{"formula": "LiNbO3-type GeO3Zn", "sg": "R3c", "case": "+2% biaxial (0001) strain at constant perpendicular cell length", "xc": "PBE+D3", "m_e* [m_0]": 0.16}
{"formula": "ordered Sn1.5Ge1.5N4", "sg": "P-6", "case": "(0001) in-plane biaxial strain of +3%", "xc": "PBE", "E_strained − E_unstrained [meV/atom]": 19.78, "average in-plane normal stress (+ tensile, − compressive) [GPa]": 7.340}
{"formula": "Al2LaO6Y", "sg": "R32", "case": "uniaxial strain ε = -3% along [0001]", "xc": "PBE", "calculated energy band gap [eV]": 4.47}
{"formula": "layered hexagonal NSc", "xc": "PBEsol", "remark": "without LO-TO splitting", "top zone-centre optical mode [cm^-1]": 503, "experimental value": "NSc (Fm-3m): highest zone-centre phonon 340.7 cm⁻¹ (film, spectroscopic ellipsometry)"}
{"formula": "Cl6K3Sc", "sg": "Fm-3m", "xc": "PBEsol", "formation energy from the elements [eV per atom]": -2.04}
{"formula": "MgO4SiZn", "sg": "I212121", "case": "uniaxial strain ε = +1.5% along [010]", "xc": "rigid-ion Morse (force field)", "E_strained − E_unstrained [meV/atom]": 0.414, "uniaxial stress σ (positive in tension) [GPa]": 0.778}
{"formula": "Ge2HfNiSi2", "sg": "C2", "xc": "PBE", "volume per atom [Å^3/atom]": 15.8}
{"formula": "Ge", "sg": "Cmcm", "xc": "PBEsol", "Voigt–Reuss–Hill shear modulus [GPa]": 37.36, "E_Hill [GPa]": 92.52, "Hill-averaged Poisson ratio": 0.238, "Vickers hardness (empirical model) [GPa]": 5.641, "aggregate compressional wave velocity V_P [km/s]": 4.711, "transverse elastic wave velocity in the polycrystal [km/s]": 2.761, "experimental value": "Ge (Fd-3m): shear modulus 53.82 GPa (298 K, quasi-isotropic), Young's modulus 131.6 GPa (isotropic aggregate from single-crystal elastic data), Poisson's ratio 0.27 (298 K), microindentation hardness 800 kgf/mm², or 7.85 GPa (single crystal), longitudinal speed of sound 5.4 km/s, transverse speed of sound 3.1 km/s (293 K)"}
{"formula": "AlB2N3", "sg": "P3m1", "xc": "MACE-MPA-0 (machine-learned potential)", "remark": "doubtful: it includes the strain energy of another functional's geometry", "formation energy from the elements [eV per atom]": -0.73}
{"formula": "Al3AsBi3In", "sg": "Cm", "xc": "SCAN", "remark": "doubtful: it includes the strain energy of another functional's geometry", "formation energy from the elements [eV per atom]": -0.09}
{"formula": "rock-salt ClNa", "sg": "Fm-3m", "xc": "r²SCAN", "volume per atom [Å^3/atom]": 21.9, "experimental value": "volume 22.43 Å³/atom (diffraction)"}
{"formula": "In3Al3N2As4", "sg": "P3m1", "xc": "PBEsol", "crystal density [g/cm^3]": 4.999, "mean distance to the closest neighbouring atom [Å]": 2.285, "cell parameter a [Å]": 3.856, "length of lattice vector c [Å]": 19.43, "average of the 4 shortest interatomic distances from the As site [Å]": 2.490}
{"formula": "S3SeTeZn5", "sg": "Imm2", "xc": "PET-OMat-S+D3(BJ) (machine-learned potential)", "formation energy from the elements [eV per atom]": -0.70}
{"formula": "AsNb", "sg": "I41md", "case": "constrained to the NbP lattice", "xc": "PBE", "wavenumber of the lowest-lying optical phonon at the Brillouin zone centre (negative if imaginary) [cm^-1]": 160.2}
{"formula": "AlGa2Li3S3Se3", "sg": "Cm", "case": "constrained to the In3AlGa2S3Se3 lattice", "xc": "r2SCAN+D3(BJ)", "mean distance to the closest neighbouring atom [Å]": 2.347, "average of the 4 shortest interatomic distances from the Li site [Å]": 2.704}
{"formula": "CrO", "sg": "P42/mmc", "case": "+1.6% biaxial strain in the (001) plane", "xc": "r²SCAN", "strain perpendicular to the (001) plane [%]": -1.163}
{"formula": "B20 NiSi", "sg": "P213", "xc": "SCAN", "DOS near E_F (about ±0.2 eV) [states/eV per atom]": 0.325}
{"formula": "CuPt-ordered InAs0.5Sb0.5", "case": "(10-10) in-plane biaxial strain of +1.5%", "xc": "PBEsol", "strain perpendicular to the (10-10) plane [%]": -1.173}
{"formula": "FRb2Te2Y", "sg": "Cmmm", "xc": "PBE", "formation energy from the elements [eV per atom]": -1.69}
{"formula": "AsGaInSb", "sg": "R3m", "xc": "B3LYP+D3(BJ)", "calculated lowest direct band-gap energy E_dir [eV]": 0.678}
{"formula": "RbLiF2", "sg": "C2/c", "case": "+2% uniaxial strain along [100], other dimensions held", "xc": "PBEsol", "E_strained − E_unstrained [meV/atom]": 1.168, "uniaxial stress σ (positive in tension) [GPa]": 1.196}
{"formula": "BrNTa", "sg": "Cmmm", "case": "at a pressure of 6 GPa", "xc": "PBE", "volume per atom [Å^3/atom]": 16.7}
{"formula": "CSiSnTa", "sg": "P3m1", "xc": "r²SCAN", "formation energy from the elements [eV per atom]": 0.63}
{"formula": "Mo2ReS8W", "sg": "Pmm2", "xc": "GFN1-xTB (tight binding)", "remark": "doubtful: it relaxed to a cell whose proportions differ from the given one's by over 8%", "wavenumber of the lowest-lying optical phonon at the Brillouin zone centre (negative if imaginary) [cm^-1]": 19.80}
{"formula": "LaRu2P2", "sg": "I4/mmm", "xc": "PET-OMat-S (machine-learned potential)", "formation energy from the elements [eV per atom]": -1.05}
{"formula": "CoF3K", "sg": "P4/mmm", "case": "uniaxial strain ∥ [100]: -3%, transverse dimensions constant", "xc": "HSEsol", "largest on-site spin moment [μB]": 2.762, "experimental value": "unstrained CoF3K (P4/mmm): ordered moment 3.33 μB (powder, for Co, neutron diffraction)"}
{"formula": "PbTiO2Te", "sg": "P4/mmm", "xc": "LDA", "wavenumber of the lowest-lying optical phonon at the Brillouin zone centre (negative if imaginary) [cm^-1]": -384.4}
{"formula": "HfO9Sr3TiZr", "sg": "Amm2", "case": "(100) in-plane biaxial strain of -1.5%", "xc": "LDA", "volume per atom [Å^3/atom]": 12.7}
{"formula": "alpha-GeSe", "sg": "Pnma", "xc": "rev-vdW-DF2", "crystal density [g/cm^3]": 5.335, "mean distance to the closest neighbouring atom [Å]": 2.585, "cell parameter a [Å]": 11.07, "unit-cell edge length b [Å]": 3.898, "length of lattice vector c [Å]": 4.374, "smallest separation between any germanium atom and another atom [Å]": 2.585, "experimental value": "density 5.56 g/cm³ (orthorhombic), a = 10.842, b = 3.839, c = 4.395 Å (295 K, powder XRD, on the paper's own axes)"}
{"formula": "Hf3N8Sn3", "sg": "P-6", "case": "constrained to the Ge3Sn3N8 lattice", "xc": "PBE", "remark": "without LO-TO splitting", "top zone-centre optical mode [cm^-1]": 889}
{"formula": "Ni3O6Sn", "sg": "R3", "xc": "r²SCAN", "net spin moment [μB per atom]": 0.40}
{"formula": "GaSbSe3", "case": "sheet, +3% biaxial strain in its plane", "xc": "r²SCAN", "remark": "doubtful", "DOS near E_F (about ±0.2 eV) [states/eV per atom]": 0.215}